Calculated properties

formula	space group	case	method	remark	calculated band gap [eV]	experiment
ordered GaP<sub>0.2</sub>As<sub>0.8</sub>	R-3m, no. 166	-	hybrid DFT (HSE06)	-	0.00	GaP0.2As0.8 (alloy, F-43m): band gap = 1.67 eV (polycrystal, 1e+17 carriers per cm³, 300 K, direct, electroreflectance)
NiRhPdGa	F-43m, no. 216	biaxially strained by +2% in the (001) plane	WC	-	0.00	-
CaLaIrZn	Amm2, no. 38	uniaxial strain ∥ [001]: -0.75%	hybrid DFT (HSE06)	-	0.00	-
InGa<sub>5</sub>BP<sub>7</sub>	R3m, no. 160	in the unit cell of InGa<sub>5</sub>BAs<sub>7</sub>	GW (G₀W₀@HSE06)	-	0.88	-
urea (CH<sub>4</sub>N<sub>2</sub>O)	P-42<sub>1</sub>m, no. 113	at 2 gigapascals	TASK	-	7.01	CH4N2O (P-421m) at ambient pressure: optical gap = 6.18 eV (optical data)
stannite Cu2ZnSiTe4	I-42m	-	GW (G₀W₀@r²SCAN)	-	0.96	band gap = 1.47 eV (tetragonal)
Cr<sub>3</sub>Mn<sub>4</sub>	I4/mmm, no. 139	-	vdW-DF-cx	-	0.00	-
Rb<sub>2</sub>AgBiBr<sub>6</sub>	Fm-3m, no. 225	uniaxial strain ∥ [111]: +2%	HSE06@PBE	-	2.13	-
CaZn<sub>3</sub>O<sub>4</sub>	Cm, no. 8	P1 ordering, 46% unlike pairs	r²SCAN+rVV10	doubtful: a label or description may not fit the structure that was computed	1.86	-
InAl3NSb3	R3m	-	LAK	-	0.00	-
W<sub>3</sub>B<sub>4</sub>	Immm, no. 71	-	DFT (r2SCAN)	-	0.00	-
SrGe3Te4	Pm	-	hybrid DFT (HSE06)	-	0.87	-
Na2VS2F	C2/m	+2.25% shear strain between [010] and [100]	HISS	doubtful	2.42	-
HfTaSe<sub>4</sub>	P-3m1, no. 164	+1.5% biaxial strain in (0001), no Poisson relaxation	MS-PBEl	-	0.00	-
Ti<sub>2</sub>RuCoSb<sub>2</sub>	R3m, no. 160	-	hybrid DFT (HSE06)	-	0.00	-
AlB<sub>4</sub>N<sub>3</sub>P<sub>2</sub>	R3m, no. 160	-	GW (G₀W₀@HSE06)	-	1.66	-
delta-Pd2Al3	P-3m1	+2% uniaxial strain along [1-100], other dimensions held	TM	-	0.00	-
Ba2HfSe4	P21/m	+3.38% shear strain between [100] and [010]	hybrid DFT (HSE06)	-	3.01	-
LiGeBiTe<sub>3</sub>	P3m1, no. 156	-	DFT (PBEsol)	-	0.79	-
Ag<sub>2</sub>Cu<sub>4</sub>Pt<sub>3</sub>Sn<sub>3</sub>	P3m1, no. 156	-	DFT (r2SCAN)	-	0.00	-
Ba<sub>2</sub>Bi<sub>2</sub>O<sub>5</sub>	P2<sub>1</sub>/c, no. 14	uniaxial strain ∥ [010]: +0.75%	DFT (PBEsol)	-	1.88	-
LiLa<sub>2</sub>FeO<sub>6</sub>	R-3, no. 148	-3% biaxial strain in (11-20), no Poisson relaxation	DFT (PBEsol)	not the ground state	0.37	-
Nb<sub>2</sub>Ni	P4/nmm, no. 129	-	hybrid DFT (HSE06)	-	0.00	-
SrAg<sub>2</sub>Te<sub>2</sub>	C2/c, no. 15	-	GW (G₀W₀@r²SCAN)	-	2.04	-